DFT results

DFT-r2SCAN predicts that Ag4RuO5 in P-1 has a volume per atom of 13.6 Å3/atom.

DFT-r2SCAN predicts that the (101) surface of LaRh2Ga2 in P4/nmm has a vacuum work function of 3.20 eV.

DFT-r2SCAN predicts that the V12Cu3Ga4AlN4(11-20) surface in R3 has a specific surface energy of 2.50 J/m^2.

r2SCAN+rVV10 predicts that TiSbTe4 in C2/m (remark: the magnetic order is undecided) has a maximum atomic magnetic moment μ_max of 0.07 μB, a magnetic polarization J of 0.00 T, a magnitude of the spin polarisation of the Fermi-level density of states of 41 % and a magnetic energy difference ΔE = E_other − EFM (lowest-energy other order) of 1 meV per magnetic atom.

As measured, CaSiO3 (P-1) has a volume of 13.26 Å³/atom (diffraction). DFT-r2SCAN predicts that CaSiO3 in P21/m has a volume per atom of 12.4 Å3/atom.

DFT-r2SCAN gives Ba3YInSb4 in Pnma a formation enthalpy of -1.10 eV/atom.

DFT-r2SCAN predicts that ScHf2N in P21/m has a formation enthalpy of -1.05 eV/atom.

DFT-PBEsol gives CoPd2Se2 in Ibam a ρ of 9.32 g/cm^3, an energy above the convex hull of competing phases of -41 meV atom⁻¹ and a DOS at the Fermi level of 0.60 per eV per atom.

DFT-r2SCAN gives L12 Fe3Pd a total magnetic moment per atom of 2.31 μB per atom.

DFT-r2SCAN predicts that Sr2NbMoO6 in P21/c has a volume per atom of 13.0 Å3/atom.

DFT-r2SCAN predicts that the Ti3MoFe8(01-18) surface in R3m has a specific surface energy of 2.62 J/m^2.

DFT-r2SCAN gives the Li4HfF8(011) surface in Pnma a specific surface energy of 0.55 J/m^2.

r2SCAN+U+rVV10 gives MnBr2 in R-3 a volume per atom of 27.3 Å3/atom.

DFT-r2SCAN predicts that V3(PO4)2 in C2/m has a ρ of 4.32 g/cm^3, an energy above the convex hull of competing phases of 62 meV atom⁻¹ and an E_coh of 5.77 eV/atom.

Measurements on Mg3SbN (Pm-3m) find a smallest direct gap of 1.3 eV (film, 295 K, optical absorption onset). DFT-HSE06 gives cubic antiperovskite Mg3SbN a calculated band gap of 1.41 eV.

r2SCAN+rVV10 predicts that YAsF6 in R3 (no spin) has a ρ of 3.78 g/cm^3 and an E_coh of 4.77 eV/atom.

Measurements on Al2SiO5 (Pnma) find a band gap of 9.1 eV (single crystal, XPS valence edge plus core-level electron energy loss onset). DFT-HSE06 predicts that Al2SiO5 in C2/c has a calculated Eg (direct) of 7.93 eV.

DFT-r2SCAN predicts that TiNb3VTe4 in Cm has a volume per atom of 22.1 Å3/atom.

DFT-HSE06 gives Cu2Mn4WTe8 in P-42m a calculated Eg (direct) of 1.75 eV and a calculated fundamental gap including spin–orbit effects of 1.31 eV.

DFT-r2SCAN gives the K3Na2SiP3(101) surface in P21/c an E_vac − E_VBM of 2.36 eV.

r2SCAN+U gives LaCu2O4 in C2/c a ρ of 6.49 g/cm^3.

When Fe2O3 (R-3c) is measured, the mean surface energy is 1.357 J/m². DFT-r2SCAN predicts that the Rh2O3(II)-type Fe2O3(211) surface in Pbcn has a specific surface energy of 1.12 J/m^2.

r2SCAN+rVV10 gives Ca5CAs2 in Pbam a formation enthalpy of -0.90 eV/atom.

In experiments on Cr5B3 (I4/mcm), the work function is 2.72 eV (thermionic emission). DFT-r2SCAN gives the (001) surface of Cr5B3 in I4/mcm (no spin) a vacuum work function of 4.75 eV.

DFT-r2SCAN gives Zr2WRe3 in P63/mmc a calculated band gap of 0.00 eV.

Experiment gives NiFe2O4 (Fd-3m) a saturation magnetisation of 0.335 T. Experiment gives NiFe2O4 (inverse spinel, Fd-3m) an ordered moment of 4.86 μB (for Fe, tetrahedral A site, neutron diffraction). r2SCAN+U predicts that NiFe2O4 in Pma2 has a maximum atomic magnetic moment μ_max of 3.96 μB, a magnetic polarization J of 0.00 T and a magnetic energy difference ΔE = E_other − EFM (lowest-energy other order) of -197 meV per magnetic atom.

DFT-r2SCAN predicts that Ta4Mn7Si in P-3m1 (remark: the magnetic order is undecided) has a total magnetic moment per atom of 0.09 μB per atom.

DFT-r2SCAN gives NaZnBi6 in Amm2 a total magnetic moment per atom of 0.00 μB per atom.

DFT-r2SCAN predicts that Nd2Fe3CoSi4 in C222 (remark: 4f moments left out; the magnetic order is undecided) has a maximum atomic magnetic moment μ_max of 2.41 μB, a magnetic polarization J of 0.04 T, a magnitude of the spin polarisation of the Fermi-level density of states of 10 % and a magnetic energy difference ΔE = E_other − EFM (lowest-energy other order) of -45 meV per magnetic atom.

DFT-r2SCAN gives NbMo6S8 in R-3 a total magnetic moment per atom of 0.08 μB per atom.

DFT-r2SCAN gives K2ReCl2F4 in P21/m (remark: the magnetic order is undecided) a total magnetic moment per atom of 0.00 μB per atom.

r2SCAN+rVV10 gives the BiHg3SeS3Br(10-13) surface in P63mc (remark: perhaps lowered by a distortion) a specific surface energy of 0.41 J/m^2.